Zr$_2$MoN$_3$ (P$\bar{3}$m1, trigonal) by PET-OMAD-S (machine-learned potential) => V/N 11 Å³ per atom
RuCo2Ni2Si10 (R-3m), +2% biaxial strain in the (0001) plane by SevenNet-l3i5 (machine-learned potential) => V/N 14 Å³ per atom
MnCdTe$_2$ (R3m, rhombohedral) by PET-OMat-S (machine-learned potential) (remark: not the ground state) => V/N 34 Å³ per atom
CdHg$_2$ZnTe$_4$ (Pmm2, orthorhombic), -1.2% uniaxial strain along [001] by MACE-MPA-0+D3(BJ) (machine-learned potential) => V/N 33 Å³ per atom
Si$_5$C$_4$Ge (I$\bar{4}$, tetragonal), +1% biaxial strain in the (001) plane by PET-OMAD-S+D3(BJ) (machine-learned potential) => V/N 12 Å³ per atom
SiAl$_7$ (P4/mmm, tetragonal) by PET-OMAD-S (machine-learned potential) => V/N 16 Å³ per atom
HfNbVIrO$_8$ (Pmmm, orthorhombic) by PET-OMat-S (machine-learned potential) => V/N 12 Å³ per atom
NaYCr$_2$O$_6$ (Pmn2$_1$, orthorhombic) by PBE+U => V/N 11 Å³ per atom
Hf$_2$CrN$_3$ (C2/c, monoclinic) by PBEsol => V/N 11 Å³ per atom
theta-Al$_2$O$_3$ (C2/m, monoclinic), +1% biaxial strain in the (001) plane by PET-OMAD-S+D3(BJ) (machine-learned potential) => V/N 9 Å³ per atom; vs experiment: unstrained Al2O3 (C2/m): volume = 9.37 Å³/atom (diffraction)
δ3-MoN by PBE => V/N 10 Å³ per atom; vs experiment: volume = 10.01 Å³/atom (diffraction)
vacancy-ordered double perovskite K2PtBr6 (Fm-3m) by PBE => V/N 33 Å³ per atom; vs experiment: volume = 30.80 Å³/atom (diffraction)
Ti$_4$CoNi$_3$Si$_4$ (Pm, monoclinic) by MACE-MPA-0 (machine-learned potential) => V/N 13 Å³ per atom
HfSiO4 (Cmmm), +1.2% biaxial strain in the (100) plane by PET-MAD-S 1.6 (machine-learned potential) => V/N 10 Å³ per atom; vs experiment: unstrained HfSiO4 (I41/amd): volume = 10.73 Å³/atom (diffraction)
Li$_4$MnTe$_3$O$_{12}$ (P2, monoclinic) by PBE+U => V/N 11 Å³ per atom
YScAl$_2$O$_6$ (P$\bar{3}$m1, trigonal) by SevenNet-l3i5 (machine-learned potential) => V/N 11 Å³ per atom